Task: estimate the HSE result for chalcopyrite zinc germanium arsenide (under an applied pressure of 1 GPa).
Answer: volume 22 Å^3/atom
As measured, ZnGeAs2 (I-42d) at ambient pressure has a volume of 22.40 Å³/atom (diffraction).

Task: estimate the PBE0 result for CoH₅Sr₂ in I4mm (constrained to the Sr₂IrH₅ lattice).
Answer: calculated direct gap Eg,dir 1.792 eV

Task: estimate the HSE result for nickel diselenide in P-3m1 (remark: doubtful: it includes the strain energy of another functional's geometry).
Answer: ΔE relative to the pyrite structure -98.49 meV per atom

Task: estimate the HISS result for hafnium diselenide in P4₂/nmc.
Answer: calculated direct gap Eg,dir 1.159 eV and hole conductivity effective mass (directional harmonic mean) 0.332 m_e
In experiments on HfSe2 (1T, P-3m1), the smallest direct gap is 2.02 eV (reflectivity).